Q: What does Boltzmann equation in PET-MAD, on a structure that the potential relaxed and DFT didn't give for K2CdO2 (Pbcn) (temperature: 300)?
A: The average lattice thermal conductivity at room temperature from the Boltzmann transport equation with a machine-learned potential is 1.80 W m-1 K-1, the κ_L along the highest-κ_L direction (BTE, MLIP, 300 K) is 2.39 W m-1 K-1, the lowest principal lattice thermal conductivity (LTC) at room temperature from a phonon BTE calculation with a machine learning potential (MLP) is 1.19 W m-1 K-1, the ratio of maximum to minimum directional lattice thermal conductivity at room temperature from the Boltzmann transport equation with a machine learning interatomic potential is 2.00, the mean lattice contribution to the thermal conductivity at room temperature with all elements monoisotopic (Boltzmann equation, machine-learnt potential) is 1.81 W m-1 K-1 and the avg. phonon linewidth/frequency (300 K, BTE, ML potential) is 5.2 %.

Q: What does Boltzmann equation in PET-MAD (on a structure that the potential relaxed and DFT didn't) give for NaCaBi (Pnma) (temperature: 300)?
A: The average lattice thermal conductivity at room temperature from the Boltzmann transport equation with a machine-learned potential is 1.70 W m-1 K-1, the κ_L along the highest-κ_L direction (BTE, MLIP, 300 K) is 1.90 W m-1 K-1, the lowest principal lattice thermal conductivity (LTC) at room temperature from a phonon BTE calculation with a machine learning potential (MLP) is 1.60 W m-1 K-1, the ratio of maximum to minimum directional lattice thermal conductivity at room temperature from the Boltzmann transport equation with a machine learning interatomic potential is 1.16, the mean lattice contribution to the thermal conductivity at room temperature with all elements monoisotopic (Boltzmann equation, machine-learnt potential) is 1.70 W m-1 K-1 and the avg. phonon linewidth/frequency (300 K, BTE, ML potential) is 2.4 %.

Task: estimate the Boltzmann equation in PET-MAD, on a structure that the potential relaxed and DFT didn't result for RaIF (P4/nmm) (temperature: 300).
Answer: average lattice thermal conductivity at room temperature from the Boltzmann transport equation with a machine-learned potential 0.69 W m-1 K-1, κ_L along the highest-κ_L direction (BTE, MLIP, 300 K) 0.84 W m-1 K-1, lowest principal lattice thermal conductivity (LTC) at room temperature from a phonon BTE calculation with a machine learning potential (MLP) 0.39 W m-1 K-1, ratio of maximum to minimum directional lattice thermal conductivity at room temperature from the Boltzmann transport equation with a machine learning interatomic potential 2.15, mean lattice contribution to the thermal conductivity at room temperature with all elements monoisotopic (Boltzmann equation, machine-learnt potential) 0.69 W m-1 K-1 and avg. phonon linewidth/frequency (300 K, BTE, ML potential) 4.4 %

Q: What does Boltzmann equation in PET-MAD, on a structure that the potential relaxed and DFT didn't give for 3R-CuRhO2 (temperature: 300)?
A: The average lattice thermal conductivity at room temperature from the Boltzmann transport equation with a machine-learned potential is 48.82 W m-1 K-1, the κ_L along the highest-κ_L direction (BTE, MLIP, 300 K) is 51.00 W m-1 K-1, the lowest principal lattice thermal conductivity (LTC) at room temperature from a phonon BTE calculation with a machine learning potential (MLP) is 47.74 W m-1 K-1, the ratio of maximum to minimum directional lattice thermal conductivity at room temperature from the Boltzmann transport equation with a machine learning interatomic potential is 1.07, the mean lattice contribution to the thermal conductivity at room temperature with all elements monoisotopic (Boltzmann equation, machine-learnt potential) is 49.93 W m-1 K-1 and the avg. phonon linewidth/frequency (300 K, BTE, ML potential) is 2.4 %.

Q: What does Boltzmann equation in PET-MAD, on a structure that the potential relaxed and DFT didn't give for BaAs2O6 (P-31m) (temperature: 300)?
A: The average lattice thermal conductivity at room temperature from the Boltzmann transport equation with a machine-learned potential is 10.87 W m-1 K-1, the κ_L along the highest-κ_L direction (BTE, MLIP, 300 K) is 13.69 W m-1 K-1, the lowest principal lattice thermal conductivity (LTC) at room temperature from a phonon BTE calculation with a machine learning potential (MLP) is 5.24 W m-1 K-1, the ratio of maximum to minimum directional lattice thermal conductivity at room temperature from the Boltzmann transport equation with a machine learning interatomic potential is 2.61, the mean lattice contribution to the thermal conductivity at room temperature with all elements monoisotopic (Boltzmann equation, machine-learnt potential) is 10.93 W m-1 K-1 and the avg. phonon linewidth/frequency (300 K, BTE, ML potential) is 1.1 %.

Q: What does Boltzmann equation in PET-MAD, on a structure that the potential relaxed and DFT didn't give for PbPtO3 (Cmcm) (temperature: 300)?
A: The average lattice thermal conductivity at room temperature from the Boltzmann transport equation with a machine-learned potential is 17.25 W m-1 K-1, the κ_L along the highest-κ_L direction (BTE, MLIP, 300 K) is 33.28 W m-1 K-1, the lowest principal lattice thermal conductivity (LTC) at room temperature from a phonon BTE calculation with a machine learning potential (MLP) is 4.53 W m-1 K-1, the ratio of maximum to minimum directional lattice thermal conductivity at room temperature from the Boltzmann transport equation with a machine learning interatomic potential is 7.35, the mean lattice contribution to the thermal conductivity at room temperature with all elements monoisotopic (Boltzmann equation, machine-learnt potential) is 17.37 W m-1 K-1 and the avg. phonon linewidth/frequency (300 K, BTE, ML potential) is 0.9 %.

Q: What does Boltzmann equation in PET-MAD, on a structure that the potential relaxed and DFT didn't give for NaCuRh2O4 (P-3m1) (temperature: 300)?
A: The average lattice thermal conductivity at room temperature from the Boltzmann transport equation with a machine-learned potential is 32.20 W m-1 K-1, the κ_L along the highest-κ_L direction (BTE, MLIP, 300 K) is 43.56 W m-1 K-1, the lowest principal lattice thermal conductivity (LTC) at room temperature from a phonon BTE calculation with a machine learning potential (MLP) is 9.47 W m-1 K-1, the ratio of maximum to minimum directional lattice thermal conductivity at room temperature from the Boltzmann transport equation with a machine learning interatomic potential is 4.60, the mean lattice contribution to the thermal conductivity at room temperature with all elements monoisotopic (Boltzmann equation, machine-learnt potential) is 32.81 W m-1 K-1 and the avg. phonon linewidth/frequency (300 K, BTE, ML potential) is 1.0 %.

Q: What does Boltzmann equation in PET-OMat, on a structure that the potential relaxed and DFT didn't give for Li2Sm2CuAs3 (P63mc) (temperature: 300)?
A: The average lattice thermal conductivity at room temperature from the Boltzmann transport equation with a machine-learned potential is 3.40 W m-1 K-1, the κ_L along the highest-κ_L direction (BTE, MLIP, 300 K) is 4.32 W m-1 K-1, the lowest principal lattice thermal conductivity (LTC) at room temperature from a phonon BTE calculation with a machine learning potential (MLP) is 1.58 W m-1 K-1, the ratio of maximum to minimum directional lattice thermal conductivity at room temperature from the Boltzmann transport equation with a machine learning interatomic potential is 2.73, the mean lattice contribution to the thermal conductivity at room temperature with all elements monoisotopic (Boltzmann equation, machine-learnt potential) is 3.46 W m-1 K-1 and the avg. phonon linewidth/frequency (300 K, BTE, ML potential) is 1.8 %.

Q: What does Boltzmann equation in PET-MAD, on a structure that the potential relaxed and DFT didn't give for SrZnO2 (Pnma) (temperature: 300)?
A: The average lattice thermal conductivity at room temperature from the Boltzmann transport equation with a machine-learned potential is 4.93 W m-1 K-1, the κ_L along the highest-κ_L direction (BTE, MLIP, 300 K) is 6.14 W m-1 K-1, the lowest principal lattice thermal conductivity (LTC) at room temperature from a phonon BTE calculation with a machine learning potential (MLP) is 3.23 W m-1 K-1, the ratio of maximum to minimum directional lattice thermal conductivity at room temperature from the Boltzmann transport equation with a machine learning interatomic potential is 1.90, the mean lattice contribution to the thermal conductivity at room temperature with all elements monoisotopic (Boltzmann equation, machine-learnt potential) is 4.97 W m-1 K-1 and the avg. phonon linewidth/frequency (300 K, BTE, ML potential) is 2.9 %.

Task: estimate the Boltzmann equation in PET-MAD, on a structure that the potential relaxed and DFT didn't result for orthorhombic ZnSb (Pbca) (temperature: 300).
Answer: average lattice thermal conductivity at room temperature from the Boltzmann transport equation with a machine-learned potential 2.95 W m-1 K-1, κ_L along the highest-κ_L direction (BTE, MLIP, 300 K) 3.07 W m-1 K-1, lowest principal lattice thermal conductivity (LTC) at room temperature from a phonon BTE calculation with a machine learning potential (MLP) 2.79 W m-1 K-1, ratio of maximum to minimum directional lattice thermal conductivity at room temperature from the Boltzmann transport equation with a machine learning interatomic potential 1.10, mean lattice contribution to the thermal conductivity at room temperature with all elements monoisotopic (Boltzmann equation, machine-learnt potential) 2.97 W m-1 K-1 and avg. phonon linewidth/frequency (300 K, BTE, ML potential) 3.6 %
When it is measured, the thermal conductivity is 1.6 W/(m K) (thermoelectric material).

Task: estimate the Boltzmann equation in PET-MAD, on a structure that the potential relaxed and DFT didn't result for AlTaO4 (I41md) (temperature: 300).
Answer: average lattice thermal conductivity at room temperature from the Boltzmann transport equation with a machine-learned potential 10.40 W m-1 K-1, κ_L along the highest-κ_L direction (BTE, MLIP, 300 K) 13.15 W m-1 K-1, lowest principal lattice thermal conductivity (LTC) at room temperature from a phonon BTE calculation with a machine learning potential (MLP) 9.03 W m-1 K-1, ratio of maximum to minimum directional lattice thermal conductivity at room temperature from the Boltzmann transport equation with a machine learning interatomic potential 1.46, mean lattice contribution to the thermal conductivity at room temperature with all elements monoisotopic (Boltzmann equation, machine-learnt potential) 10.41 W m-1 K-1 and avg. phonon linewidth/frequency (300 K, BTE, ML potential) 1.9 %
Experimentally, AlTaO4 (C2/m) has a thermal conductivity of 3.9 W/(m K) (polycrystal, 94.5% dense, 298 K, laser flash with DSC heat capacity).

Task: estimate the Boltzmann equation in PET-OMat, on a structure that the potential relaxed and DFT didn't result for AgTbTe2 (P21212) (temperature: 300).
Answer: average lattice thermal conductivity at room temperature from the Boltzmann transport equation with a machine-learned potential 0.60 W m-1 K-1, κ_L along the highest-κ_L direction (BTE, MLIP, 300 K) 0.63 W m-1 K-1, lowest principal lattice thermal conductivity (LTC) at room temperature from a phonon BTE calculation with a machine learning potential (MLP) 0.55 W m-1 K-1, ratio of maximum to minimum directional lattice thermal conductivity at room temperature from the Boltzmann transport equation with a machine learning interatomic potential 1.14, mean lattice contribution to the thermal conductivity at room temperature with all elements monoisotopic (Boltzmann equation, machine-learnt potential) 0.60 W m-1 K-1 and avg. phonon linewidth/frequency (300 K, BTE, ML potential) 6.7 %

Task: estimate the Boltzmann equation in PET-MAD, on a structure that the potential relaxed and DFT didn't result for CaB2S4 (I422) (temperature: 300).
Answer: average lattice thermal conductivity at room temperature from the Boltzmann transport equation with a machine-learned potential 8.56 W m-1 K-1, κ_L along the highest-κ_L direction (BTE, MLIP, 300 K) 19.17 W m-1 K-1, lowest principal lattice thermal conductivity (LTC) at room temperature from a phonon BTE calculation with a machine learning potential (MLP) 3.26 W m-1 K-1, ratio of maximum to minimum directional lattice thermal conductivity at room temperature from the Boltzmann transport equation with a machine learning interatomic potential 5.88, mean lattice contribution to the thermal conductivity at room temperature with all elements monoisotopic (Boltzmann equation, machine-learnt potential) 9.00 W m-1 K-1 and avg. phonon linewidth/frequency (300 K, BTE, ML potential) 1.3 %

Task: estimate the Boltzmann equation in PET-MAD (on a structure that the potential relaxed and DFT didn't) result for LaOI (P4/nmm) (temperature: 300).
Answer: average lattice thermal conductivity at room temperature from the Boltzmann transport equation with a machine-learned potential 3.90 W m-1 K-1, κ_L along the highest-κ_L direction (BTE, MLIP, 300 K) 5.50 W m-1 K-1, lowest principal lattice thermal conductivity (LTC) at room temperature from a phonon BTE calculation with a machine learning potential (MLP) 0.70 W m-1 K-1, ratio of maximum to minimum directional lattice thermal conductivity at room temperature from the Boltzmann transport equation with a machine learning interatomic potential 8.39, mean lattice contribution to the thermal conductivity at room temperature with all elements monoisotopic (Boltzmann equation, machine-learnt potential) 3.90 W m-1 K-1 and avg. phonon linewidth/frequency (300 K, BTE, ML potential) 1.9 %

Q: What does Boltzmann equation in PET-MAD, on a structure that the potential relaxed and DFT didn't give for SrCuO2F (Cmme) (temperature: 300)?
A: The average lattice thermal conductivity at room temperature from the Boltzmann transport equation with a machine-learned potential is 9.61 W m-1 K-1, the κ_L along the highest-κ_L direction (BTE, MLIP, 300 K) is 19.13 W m-1 K-1, the lowest principal lattice thermal conductivity (LTC) at room temperature from a phonon BTE calculation with a machine learning potential (MLP) is 4.15 W m-1 K-1, the ratio of maximum to minimum directional lattice thermal conductivity at room temperature from the Boltzmann transport equation with a machine learning interatomic potential is 4.61, the mean lattice contribution to the thermal conductivity at room temperature with all elements monoisotopic (Boltzmann equation, machine-learnt potential) is 9.70 W m-1 K-1 and the avg. phonon linewidth/frequency (300 K, BTE, ML potential) is 1.8 %.

Q: What does Boltzmann equation in PET-OMat, on a structure that the potential relaxed and DFT didn't give for LiCePO (P4/nmm) (temperature: 300)?
A: The average lattice thermal conductivity at room temperature from the Boltzmann transport equation with a machine-learned potential is 7.79 W m-1 K-1, the κ_L along the highest-κ_L direction (BTE, MLIP, 300 K) is 10.36 W m-1 K-1, the lowest principal lattice thermal conductivity (LTC) at room temperature from a phonon BTE calculation with a machine learning potential (MLP) is 2.65 W m-1 K-1, the ratio of maximum to minimum directional lattice thermal conductivity at room temperature from the Boltzmann transport equation with a machine learning interatomic potential is 3.91, the mean lattice contribution to the thermal conductivity at room temperature with all elements monoisotopic (Boltzmann equation, machine-learnt potential) is 8.14 W m-1 K-1 and the avg. phonon linewidth/frequency (300 K, BTE, ML potential) is 1.5 %.

Q: What does Boltzmann equation in PET-MAD, on a structure that the potential relaxed and DFT didn't give for CaPdF4 (I4/mcm) (temperature: 300)?
A: The average lattice thermal conductivity at room temperature from the Boltzmann transport equation with a machine-learned potential is 5.55 W m-1 K-1, the κ_L along the highest-κ_L direction (BTE, MLIP, 300 K) is 6.19 W m-1 K-1, the lowest principal lattice thermal conductivity (LTC) at room temperature from a phonon BTE calculation with a machine learning potential (MLP) is 5.23 W m-1 K-1, the ratio of maximum to minimum directional lattice thermal conductivity at room temperature from the Boltzmann transport equation with a machine learning interatomic potential is 1.18, the mean lattice contribution to the thermal conductivity at room temperature with all elements monoisotopic (Boltzmann equation, machine-learnt potential) is 5.58 W m-1 K-1 and the avg. phonon linewidth/frequency (300 K, BTE, ML potential) is 2.5 %.

Q: What does Boltzmann equation in PET-MAD, on a structure that the potential relaxed and DFT didn't give for NaAlSi2S6 (Cc) (temperature: 300)?
A: The average lattice thermal conductivity at room temperature from the Boltzmann transport equation with a machine-learned potential is 0.95 W m-1 K-1, the κ_L along the highest-κ_L direction (BTE, MLIP, 300 K) is 1.27 W m-1 K-1, the lowest principal lattice thermal conductivity (LTC) at room temperature from a phonon BTE calculation with a machine learning potential (MLP) is 0.61 W m-1 K-1, the ratio of maximum to minimum directional lattice thermal conductivity at room temperature from the Boltzmann transport equation with a machine learning interatomic potential is 2.08, the mean lattice contribution to the thermal conductivity at room temperature with all elements monoisotopic (Boltzmann equation, machine-learnt potential) is 0.96 W m-1 K-1 and the avg. phonon linewidth/frequency (300 K, BTE, ML potential) is 4.2 %.

Task: estimate the Boltzmann equation in PET-MAD, on a structure that the potential relaxed and DFT didn't result for Rb2SiSe3 (C2/m) (temperature: 300).
Answer: average lattice thermal conductivity at room temperature from the Boltzmann transport equation with a machine-learned potential 0.41 W m-1 K-1, κ_L along the highest-κ_L direction (BTE, MLIP, 300 K) 0.53 W m-1 K-1, lowest principal lattice thermal conductivity (LTC) at room temperature from a phonon BTE calculation with a machine learning potential (MLP) 0.29 W m-1 K-1, ratio of maximum to minimum directional lattice thermal conductivity at room temperature from the Boltzmann transport equation with a machine learning interatomic potential 1.86, mean lattice contribution to the thermal conductivity at room temperature with all elements monoisotopic (Boltzmann equation, machine-learnt potential) 0.42 W m-1 K-1 and avg. phonon linewidth/frequency (300 K, BTE, ML potential) 7.8 %

Task: estimate the Boltzmann equation in PET-MAD, on a structure that the potential relaxed and DFT didn't result for Cs2Ge2Se5 (C2/c) (temperature: 300).
Answer: average lattice thermal conductivity at room temperature from the Boltzmann transport equation with a machine-learned potential 0.20 W m-1 K-1, κ_L along the highest-κ_L direction (BTE, MLIP, 300 K) 0.25 W m-1 K-1, lowest principal lattice thermal conductivity (LTC) at room temperature from a phonon BTE calculation with a machine learning potential (MLP) 0.16 W m-1 K-1, ratio of maximum to minimum directional lattice thermal conductivity at room temperature from the Boltzmann transport equation with a machine learning interatomic potential 1.55, mean lattice contribution to the thermal conductivity at room temperature with all elements monoisotopic (Boltzmann equation, machine-learnt potential) 0.20 W m-1 K-1 and avg. phonon linewidth/frequency (300 K, BTE, ML potential) 5.4 %

Q: What does Boltzmann equation in PET-MAD, on a structure that the potential relaxed and DFT didn't give for Na5Mg7Ag2Sb7 (Pm) (temperature: 300)?
A: The average lattice thermal conductivity at room temperature from the Boltzmann transport equation with a machine-learned potential is 0.50 W m-1 K-1, the κ_L along the highest-κ_L direction (BTE, MLIP, 300 K) is 0.60 W m-1 K-1, the lowest principal lattice thermal conductivity (LTC) at room temperature from a phonon BTE calculation with a machine learning potential (MLP) is 0.44 W m-1 K-1, the ratio of maximum to minimum directional lattice thermal conductivity at room temperature from the Boltzmann transport equation with a machine learning interatomic potential is 1.35, the mean lattice contribution to the thermal conductivity at room temperature with all elements monoisotopic (Boltzmann equation, machine-learnt potential) is 0.51 W m-1 K-1 and the avg. phonon linewidth/frequency (300 K, BTE, ML potential) is 5.8 %.

Task: estimate the Boltzmann equation in PET-MAD, on a structure that the potential relaxed and DFT didn't result for LaScS3 (Pnma) (temperature: 300).
Answer: average lattice thermal conductivity at room temperature from the Boltzmann transport equation with a machine-learned potential 2.95 W m-1 K-1, κ_L along the highest-κ_L direction (BTE, MLIP, 300 K) 3.08 W m-1 K-1, lowest principal lattice thermal conductivity (LTC) at room temperature from a phonon BTE calculation with a machine learning potential (MLP) 2.76 W m-1 K-1, ratio of maximum to minimum directional lattice thermal conductivity at room temperature from the Boltzmann transport equation with a machine learning interatomic potential 1.12, mean lattice contribution to the thermal conductivity at room temperature with all elements monoisotopic (Boltzmann equation, machine-learnt potential) 2.97 W m-1 K-1 and avg. phonon linewidth/frequency (300 K, BTE, ML potential) 1.8 %

Task: estimate the Boltzmann equation in PET-OMat, on a structure that the potential relaxed and DFT didn't result for NaTm2PS2 (P-3m1) (temperature: 300).
Answer: average lattice thermal conductivity at room temperature from the Boltzmann transport equation with a machine-learned potential 4.55 W m-1 K-1, κ_L along the highest-κ_L direction (BTE, MLIP, 300 K) 6.00 W m-1 K-1, lowest principal lattice thermal conductivity (LTC) at room temperature from a phonon BTE calculation with a machine learning potential (MLP) 1.66 W m-1 K-1, ratio of maximum to minimum directional lattice thermal conductivity at room temperature from the Boltzmann transport equation with a machine learning interatomic potential 3.61, mean lattice contribution to the thermal conductivity at room temperature with all elements monoisotopic (Boltzmann equation, machine-learnt potential) 4.57 W m-1 K-1 and avg. phonon linewidth/frequency (300 K, BTE, ML potential) 1.5 %

Task: estimate the Boltzmann equation in PET-MAD, on a structure that the potential relaxed and DFT didn't result for LaSeI (Pnma) (temperature: 300).
Answer: average lattice thermal conductivity at room temperature from the Boltzmann transport equation with a machine-learned potential 1.23 W m-1 K-1, κ_L along the highest-κ_L direction (BTE, MLIP, 300 K) 1.37 W m-1 K-1, lowest principal lattice thermal conductivity (LTC) at room temperature from a phonon BTE calculation with a machine learning potential (MLP) 1.09 W m-1 K-1, ratio of maximum to minimum directional lattice thermal conductivity at room temperature from the Boltzmann transport equation with a machine learning interatomic potential 1.26, mean lattice contribution to the thermal conductivity at room temperature with all elements monoisotopic (Boltzmann equation, machine-learnt potential) 1.24 W m-1 K-1 and avg. phonon linewidth/frequency (300 K, BTE, ML potential) 2.1 %